Calculated properties

NaYbS2 in #166 was studied in r²SCAN+rVV10, where its volume equals 21.6 Å³ per atom. In experiments on it, the volume is 22.07 Å³/atom (diffraction). Within r²SCAN+rVV10, SiO2 in I-42d is found to have a volume of 14.4 Å³ per atom. In the lab, SiO2 (P3121) shows a volume of 12.58 Å³/atom (diffraction). Within PBEsol, epsilon1-tricopper germanide in #59 is found to have a volume of 12.2 Å³ per atom. Within r²SCAN, Ca3Pt4Al7 in C2/m is found to have a volume of 18.5 Å³ per atom. lithium lead triiodide in #11 was studied in r²SCAN+rVV10, where its volume equals 38.6 Å³ per atom. KLiTe in P4/nmm was studied in r²SCAN, where its volume equals 30.1 Å³ per atom. In experiments on it, the volume is 30.12 Å³/atom (diffraction). Within r²SCAN, TaV5C6 in #12 is found to have a volume of 9.3 Å³ per atom. Cu2CdSiS4 in #121 was studied in r²SCAN, where its volume equals 19.1 Å³ per atom. Measurements on Cu2CdSiS4 (Pmn21) find a volume of 19.24 Å³/atom (diffraction). Mg2Zr3TiC2 in #160 was studied in r²SCAN, where its volume equals 18.0 Å³ per atom. K2MgZnF6 in #225 was studied in r²SCAN+rVV10, where its volume equals 12.7 Å³ per atom. BaZn(BO3)F in #174 was studied in HSE06, where its volume equals 13.7 Å³ per atom. Experiment gives it a volume of 13.59 Å³/atom (diffraction). cadmium orthovanadate in #64 was studied in r²SCAN, where its volume equals 13.3 Å³ per atom. Within r²SCAN+rVV10, K2MgTe2 in #72 is found to have a volume of 36.9 Å³ per atom. NaCl-type thorium monosulphide was studied in r²SCAN, where its volume equals 23.4 Å³ per atom. In experiments on it, the volume is 22.93 Å³/atom (diffraction). Within r²SCAN, Pd6Ag3Ge in #12 is found to have a volume of 15.7 Å³ per atom. FeRh2Se4 in #12 was studied in r²SCAN+rVV10, where its volume equals 18.7 Å³ per atom.